First-principles data

Rh₂ScYbTe₂ (P-4m2) was studied in SCAN+rVV10, where its heat of formation equals -1.17 eV per atom.
Sn₄ZnFe₂ (R-3m) was studied in AM05 (remark: not the ground state; doubtful: it includes the strain energy of another functional's geometry), where its heat of formation equals 0.11 eV per atom.
Within PET-OMAD-S (machine-learned potential), Cu3AgGa5 (I-4m2) is found to have a heat of formation of -0.05 eV per atom.
ZrTaSiGe (Pmmm) was studied in MACE-MPA-0 (machine-learned potential), where its heat of formation equals -0.32 eV per atom.
Within SevenNet-l3i5 (machine-learned potential), Nb₃ZrSe₈ (R-3m) (remark: doubtful: it includes the strain energy of another functional's geometry) is found to have a heat of formation of -0.91 eV per atom.
Within MACE-MPA-0 (machine-learned potential), SnHfPb₂O₆ (P4/mmm) is found to have a heat of formation of -2.11 eV per atom.
Ga₄Zn₂Au₈MgLi (I4/mmm) was studied in GGA-PBEsol, where its heat of formation equals -0.30 eV per atom.
A freestanding sheet of TiWSeS₃ was studied in PET-OMat-S (machine-learned potential), where its heat of formation equals -0.90 eV per atom.
Within r2SCAN+SOC, AsAl₃N₃Sb (Cm) (remark: doubtful: it includes the strain energy of another functional's geometry) is found to have a heat of formation of -0.76 eV per atom.
CoNi3Fe2 (P3m1) was studied in r²SCAN (remark: doubtful: it includes the strain energy of another functional's geometry), where its heat of formation equals 0.02 eV per atom.
Within DFT-LDA, SnTa₂S₄Se₂ (P3m1) (remark: doubtful: it includes the strain energy of another functional's geometry) is found to have a heat of formation of -0.75 eV per atom.
NbIr2Fe (Cmcm) was studied in MACE-MPA-0 (machine-learned potential), where its heat of formation equals -0.41 eV per atom.
Within GGA-PBEsol, Co₄Fe₃Ge (P4/mmm) is found to have a heat of formation of -0.11 eV per atom.
Within MACE-MPA-0 (machine-learned potential), Ca7As3O2 (I4/mmm) is found to have a heat of formation of -1.76 eV per atom.
Within MACE-MPA-0 (machine-learned potential), AlWTiHf2N5 (Imm2) is found to have a heat of formation of -1.25 eV per atom.
In experiments on PdCu (Pm-3m), the formation enthalpy is -25.3 kJ/mol. PdCu (R-3m) was studied in PET-OMat-S (machine-learned potential), where its heat of formation equals -0.10 eV per atom.
In experiments on InS (Pnnm), the formation enthalpy is -138.1 kJ/mol (298.15 K). InS (Pm-3m) was studied in PET-MAD-S 1.6 (machine-learned potential), where its heat of formation equals -0.24 eV per atom.
Within PET-OMat-S (machine-learned potential), Co₄MnHf₅ (P4/mmm) is found to have a heat of formation of -0.38 eV per atom.
Within PET-OMat-S (machine-learned potential), Al₂AgCo₆ (Fmmm) is found to have a heat of formation of -0.07 eV per atom.
TiNi2Pt (P4/mmm) was studied in GGA-PBEsol, where its heat of formation equals -0.68 eV per atom.
Within DFT-LDA, Na2AgAsS4 (I-4) is found to have a heat of formation of -0.66 eV per atom.
YCuS2 (C2/m) was studied in PET-OMAD-S (machine-learned potential), where its heat of formation equals -1.45 eV per atom.
Cr₂ZrB₄ (Immm) was studied in GGA-PBEsol, where its heat of formation equals -0.61 eV per atom.
Within PET-OMat-S (machine-learned potential), Fe₂LaMgSb₂ (P-3m1) is found to have a heat of formation of -0.32 eV per atom.